First-principles data

## Hf1 S5 Se1 Sn2, two-dimensional structure, in-plane strain: -0.75%, biaxial
optB88-vdW results
remark: doubtful
E_vac − E_CBM: 5.98 eV

## Ge1 O4 Zr1 (Cmmm)
PET-OMAD-S (machine-learned potential) results
atomic volume: 11.1 A^3/atom
experiment: Ge1 O4 Zr1 (I41/a): volume = 10.41 Å³/atom (diffraction)

## Al1 N3 Sc1 Y1 (I4mm)
SevenNet-0 (machine-learned potential) results
atomic volume: 12.0 A^3/atom

## Ba1 O6 Pb1 Zr2 (Amm2), under 3 GPa pressure
r²SCAN results
atomic volume: 14.5 A^3/atom

## CsAsF6 (R-3)
PET-MAD-S 1.6 (machine-learned potential) results
formation energy from the elements: -2.69 eV/atom

## Cu2FeSSe2 (P3m1), +2% uniaxial strain along [11-20]
HSE06 results
computed band gap: 0.00 eV

## Hg2 S1 Te1 (Cm)
LDA results
atomic volume: 29.0 A^3/atom

## As2 Ba1 Pd1 Zn1 (C2/m), under biaxial strain of +1.6% in the (001) plane
GGA-PBE results
a-axis length: 13.23 angstrom
unit-cell parameter b: 4.363 angstrom
c: 8.578 angstrom
volumetric mass density: 6.564 g/cm3
average distance from each atom to its closest neighbor: 2.739 angstrom
min. As–1NN distance: 2.537 angstrom

## zinc-blende InSb (F-43m)
PBEsol+D3(BJ) results
atomic volume: 34.0 A^3/atom
experiment: volume = 33.85 Å³/atom (diffraction)

## Pt1 Sn4 (Ccce)
AM05 results
atomic volume: 23.3 A^3/atom
experiment: volume = 23.39 Å³/atom (diffraction)

## As1 Cd2 I1, two-dimensional structure, cell parameters taken from Cd2AsBr
HSE06 results
remark: doubtful
ionization potential: 4.69 eV

## pyrite-type PtP2, under biaxial strain of +3% in the (001) plane
r²SCAN results
elastic strain energy: 38.76 meV atom⁻¹
average of the two in-plane principal stresses (tension taken as positive): 12.49 GPa